DFT results

[PBEsol] alpha-Ti [P63/mmc]: density of states N(E) averaged over approximately EF ± 0.2 eV = 1.138 states/eV per atom, average electron speed at the Fermi level = 2.535 10⁵ m/s, Hill shear modulus = 44.56 GPa, Hill Young's modulus EH = 118.8 GPa, elastic stiffness constant C11 = 177.8 GPa, elastic stiffness constant C12 = 92.34 GPa; vs experiment: shear modulus = 43 GPa (α hcp), Young's modulus = 105 GPa (α, commercially pure), C11 = 160 GPa (experimental value quoted from Landolt-Börnstein), C12 = 92 GPa (α, hexagonal close-packed, single crystal, 298 K, adiabatic)
[r2SCAN] AgCu [P63/mmc]: density of states N(E) averaged over approximately EF ± 0.2 eV = 0.263 states/eV per atom, average electron speed at the Fermi level = 8.413 10⁵ m/s, direction-averaged Drude plasma frequency = 6.507 eV, Drude plasma frequency for light polarized in the basal plane = 6.165 eV, intraband plasma frequency ωp (E ∥ c) = 7.142 eV, direction-averaged resistivity scaling figure of merit (ρ0λ) = 12.31 10⁻¹⁶ Ω m²
[rVV10] W2SiP [P4mm]: density of states N(E) averaged over approximately EF ± 0.2 eV = 0.300 states/eV per atom, average electron speed at the Fermi level = 6.068 10⁵ m/s
[r2SCAN+D3(BJ)-ATM] Ge2Sn4SiC [Amm2], +0.8% uniaxial strain along [100]: density of states N(E) averaged over approximately EF ± 0.2 eV = 0.158 states/eV per atom, total energy per atom referenced to zero strain = 0.370 meV per atom, uniaxial stress (+ tensile, − compressive) = 0.642 GPa
[r2SCAN] orthorhombic PtAu2 [Immm], keeping the Rh2Pt lattice: density of states N(E) averaged over approximately EF ± 0.2 eV = 0.317 states/eV per atom, average electron speed at the Fermi level = 9.758 10⁵ m/s, direction-averaged Drude plasma frequency = 7.891 eV, direction-averaged resistivity scaling figure of merit (ρ0λ) = 8.509 10⁻¹⁶ Ω m²
[HSE06] trigonal SnAgAuPd2 [P3m1]: density of states N(E) averaged over approximately EF ± 0.2 eV = 0.351 states/eV per atom
[PBEsol] trigonal Cu2MgBaP2 [P-3m1]: density of states N(E) averaged over approximately EF ± 0.2 eV = 0.108 states/eV per atom
[PBEsol] CoPt4Ni [P4/mmm]: density of states N(E) averaged over approximately EF ± 0.2 eV = 1.206 states/eV per atom, spin polarization around the Fermi energy = -44.68 %, Hill shear modulus = 109.5 GPa, Hill Young's modulus EH = 288.6 GPa, elastic stiffness constant C11 = 471.0 GPa, elastic stiffness constant C12 = 141.4 GPa
[N12] V2In [I4/mmm], -2% biaxial strain in the (001) plane: density of states N(E) averaged over approximately EF ± 0.2 eV = 0.690 states/eV per atom, average electron speed at the Fermi level = 3.569 10⁵ m/s, total energy per atom referenced to zero strain = 10.61 meV per atom, mean in-plane stress (negative in compression) = -5.418 GPa
[HSE06] TiNi2P2 [P-3m1] (remark: doubtful: the average over energy may be far from the value at the Fermi level itself, and can even change the other way): density of states N(E) averaged over approximately EF ± 0.2 eV = 0.432 states/eV per atom
[PBEsol+SOC] tetragonal GaPt2Mn [P4/mmm] (remark: not the ground state): density of states N(E) averaged over approximately EF ± 0.2 eV = 0.310 states/eV per atom, maximum site-projected spin moment = 3.690 μ_B, maximum absolute local orbital moment = 0.042 μ_B
[PBEsol] rhombohedral W3V2Ta2 [R-3m]: density of states N(E) averaged over approximately EF ± 0.2 eV = 0.973 states/eV per atom, Hill shear modulus = 66.15 GPa, Hill Young's modulus EH = 182.5 GPa, elastic stiffness constant C11 = 341.2 GPa, elastic stiffness constant C12 = 200.7 GPa, elastic stiffness constant C13 = 211.9 GPa